Simulation summary

Compound, Symmetry, Case, Functional, Remark, Result, expt.
niobium telluride Nb₅Te, Cmmm, "(010) facet, 13.7 Å film", r²SCAN, -, mean distance to the nearest neighbour 2.861 Å; distance between the film's outermost nuclei 11.47 Å; shortest distance between two atoms 2.809 Å, -
indium aluminum antimonide In₅AlSb₆, P3m1, "neutral missing antimony atom (site 2 of 6), 36-atom cell, from the pure elements", GGA-PBEsol, doubtful, defect formation energy 2.06 eV, -
intermetallic RuCo₅Al₆, Cmmm, -, SevenNet-0 (machine-learned potential), -, bulk modulus 195 GPa, -
Ru, -, "lutetium at a substitutional site, 1 in 36", r²SCAN, -, substitution energy 0.72 eV, -
orthorhombic CdSnO₃, -, "bismuth substituting for tin, 1 in 8", HSE, -, substitution energy 3.34 eV, -
intermetallic RhPdGa, I4mm, -, r²SCAN, -, density of states within about 0.4 eV of the Fermi level 0.610 states/eV per atom, -
rhodium gallium selenide RhGaSe₃, -, "neutral missing gallium atom in a sheet, 20-atom cell", HSE, doubtful, ionization energy 6.02 eV, -
GeBiSbTe₄, Cm, -, rev-vdW-DF2, -, mean distance from Sb to its 6 nearest neighbours 3.110 Å; mean distance from Bi to its 6 nearest neighbours 3.150 Å, -
(001)-oriented intermetallic Zr₂Ag₄Zn₃ surface, Fmmm, 6.7 Å film, r²SCAN, -, surface energy 1.24 J/m2, -
intermetallic Nb₂WMo, Fm3̄m, -, GGA-PBEsol, -, energy of formation -0.09 eV/atom, -
Sc3PdGa2, -, "(101) film, about 9 Å thick ({310} on the underlying cubic axes), with Pb for the outermost Ga", GGA-PBEsol, -, density of states within about 0.2 eV of the Fermi level 0.748 states/eV per atom, -
intermetallic Sc₂Pd₃PtZn₃, Cm, -, GGA-PBEsol, -, reflectance at 589 nm 55.61 %; refractive index at 589 nm 2.552; extinction coefficient at 589 nm 3.222; refractive index at 193 nm 1.376; extinction coefficient at 193 nm 2.232, -
strontium molybdenum oxide Sr₃MoO₆, P2₁/c, "phosphorus substituting for oxygen (site 3 of 3), 1 in 24", HSE, -, mean distance from the doped site to its nearest neighbour 1.695 Å; change in volume per atom 2.338 %, -
lithium nickel oxide Li₂NiO₂, -, "film, in (0001) orientation,, about 10 Å thick, with Na for the outermost Li", r²SCAN, -, net moment 0.38 μB/atom, -
Sr3PdP4, Immm, "Na substituting for Sr (8-fold site), 1 in 12", r²SCAN+SOC, -, substitution energy 1.95 eV, -
Al₂Ga₃N₃As₂, C2, -, GGA-PBEsol, -, energy of formation -0.55 eV/atom, -
gallium aluminum arsenide GaAl₃As₄, R3m, "neutral missing gallium atom (site 2 of 2), 48-atom cell, from the pure elements", r²SCAN, -, defect formation energy 4.02 eV, -
(001)-oriented intermetallic LaAu₄ surface, I4/mmm, 7.2 Å film, GGA-PBEsol, -, work function 3.80 eV, -
intermetallic MnCoFe₃Ni₃, I4mm, -, r²SCAN, -, net moment 1.98 μB/atom, -
Cu₃SbTe₄, Pmn2₁, "molybdenum substituting for antimony, 1 in 4", HSE, doubtful: it includes the strain energy of another functional's geometry, substitution energy 1.11 eV, -
(112̄0)-oriented intermetallic Ru₂Ir₂CuAl₃ surface, R3̄m, 10.5 Å film, HSE, doubtful: it includes the strain energy of another functional's geometry, surface energy 2.48 J/m2, -
Au2Ag7Ga2, C2/m, "(110) surface, 13.9 Å film", GGA-PBEsol, -, mean distance to the nearest neighbour 2.670 Å; distance between the film's outermost nuclei 13.22 Å; shortest distance between two atoms 2.532 Å, -
(010)-oriented Sc₂Ge₂Se₅ surface, Cm, 5.5 Å film, HISS, -, theoretical smallest direct gap 2.822 eV, -
thallium copper hafnium sulfide TlCuHfS₃, Cmcm, "(110) facet, 10.6 Å film", HSE, -, theoretical smallest direct gap 1.996 eV, -
calcium tantalum nitride CaTaN₂, R3̄m, -, HSE, doubtful: it includes the strain energy of another functional's geometry, energy of formation -1.26 eV/atom, "formation enthalpy = -643.7 kJ/mol (powder, high-temperature oxide melt drop solution calorimetry)"
(101̄1)-oriented intermetallic Pd₂Ni₂Zn₃ surface, R3̄m, 3.5 Å film, GGA-PBEsol, -, density of states within about 0.2 eV of the Fermi level 0.515 states/eV per atom, -
MnNi3Ga, C2/c, -, SOGGA, doubtful: it includes the strain energy of another functional's geometry, energy of formation -0.26 eV/atom, -
lanthanum manganese silicide LaMnSi, P4/nmm, "(100) facet, 8.0 Å film", GGA-PBEsol, -, mean distance to the nearest neighbour 2.472 Å; distance between the film's outermost nuclei 6.042 Å; shortest distance between two atoms 2.295 Å, -
intermetallic NbNi₅, F4̄3m, -, HSE, -, Poisson's ratio (Hill average) 0.300, -
intermetallic Ba₂Ag₆In, P3̄m1, -, PET-MAD-S 1.6 (machine-learned potential), -, bulk modulus 46 GPa, -
SnGe₇Se₇Te, Pmm2, "neutral tin antisite on the germanium site (site 4 of 5), 32-atom cell, from the pure elements", LDA, doubtful: it includes the strain energy of another functional's geometry, defect formation energy -0.30 eV, -
iridium boride Ir₃B₂, Fdd2, "(010) facet, 9.0 Å film", r²SCAN, -, mean distance to the nearest neighbour 2.084 Å; distance between the film's outermost nuclei 7.860 Å; shortest distance between two atoms 2.042 Å, -